Calculated properties

According to rev-vdW-DF2, S3O4Cl4 (P1) has a formation energy of -0.70 eV per atom.
According to r2SCAN meta-GGA, Fe2Ga2GeN5 (P1) has a ρ$_{calc}$ of 5.74 g/cm^3 and a cohesive energy of 4.58 eV per atom.
At the r²SCAN+rVV10 level, lithium hydroxide (P1) shows a net spin moment of 0.00 μ_B/atom.
According to the learned potential PET-MAD, at its own relaxed structure and not DFT's, CaI$_7$LaSr (C2/m) has a MLIP-relaxed volume of 70.56 Å3/atom, a ML-potential energy of formation for structures optimised with the same potential of -1.800 eV per atom and a ΔE$_{MLIP}$ vs. competing phases (all phases MLIP-relaxed) of 56 meV atom⁻¹.
At the r²SCAN+U level, ferrous oxide (P$\bar{4}$m2) shows a ρ$_{calc}$ of 4.87 g/cm^3 and an energy relative to competing phases of 78 meV atom⁻¹. In experiments on FeO (wüstite, NaCl type, Fm-3m), the density is 5.7 g/cm³ (iron-deficient Fe1-xO).
At the r²SCAN+U level, BaNiAc2O5 (Immm) shows a volume per atom of 16.6 Å3/atom.
According to r²SCAN+rVV10, rubidium tantalate (R$\bar{3}$) has a volume per atom of 16.1 Å3/atom. As measured, RbTaO3 (C2/m) has a volume of 16.53 Å³/atom (diffraction).
According to r2SCAN meta-GGA, AcCdInO$_4$ (P4/nmm) has a net spin moment of 0.00 μ_B/atom.
At the r²SCANh level, TlInS2 (Cm) shows a theoretical bandgap of 2.69 eV. In experiments on TlInS2 (monoclinic layered, C2/c), the band gap is 2.23 eV (300 K, optical measurements).
According to r2SCAN meta-GGA, AuCl$_4$PdRb (C2/m) has a net spin moment of 0.00 μ_B/atom.
According to r²SCAN+U+rVV10, F$_7$V$_2$ (Pna2$_1$) has a volume per atom of 13.6 Å3/atom.
At the HSEsol level, SnGe2Se6 (Fdd2) shows a theoretical minimum direct energy gap of 2.54 eV, a bandgap calculated with spin–orbit coupling (SOC) of 2.44 eV, a ρ$_{calc}$ of 4.49 g/cm^3 and an energy relative to competing phases of 14 meV atom⁻¹.